Calculated properties

Compound	Symmetry	System	Functional	Remark	Volume [A^3/atom]	measured
InSb-IV	No. 63	-1.2% uniaxial strain along [001]	r²SCAN-L	doubtful: it relaxed to a cell whose proportions differ from the given one's by over 8%	28.8	unstrained InSb (F-43m): volume = 34.12 Å³/atom (diffraction)
KNa4I5	R-3m	-	AM05	-	36.5	-
scheelite-type CaMoO4	I41/a	+2% biaxial strain in the (001) plane	optB86b-vdW+U	-	13.3	unstrained CaMoO4 (I41/a): volume = 12.98 Å³/atom (diffraction)
Ba1 Ca2 O1 P2 Sr1	No. 107	-1% uniaxial strain along [001]	TM	-	24.3	-
Na2 O4 Sb1 Y1	No. 10	-	hybrid DFT (HSE06)	-	14.0	-
Al7 N2 P5	No. 160	-	DFT (r2SCAN)	-	17.5	-
CsCl-type CoSi	-	-	MACE-MPA-0 (machine-learned potential)	-	10.4	-
Li3H2At	I4/mmm	-	PET-MAD-S 1.6 (machine-learned potential)	-	15.3	-
CdBi2PbO6	R3	-	DFT-PBEsol	-	15.1	-
SnGe	C2/m	-	GFN1-xTB (tight binding)	-	28.2	-
F6 Fe1 In1 Sr1	No. 156	-	r²SCAN+rVV10	-	13.5	-
Pd2AuZn3	P4/mmm	+0.5% biaxial strain in the (001) plane	vdW-DF3-opt1	-	14.4	-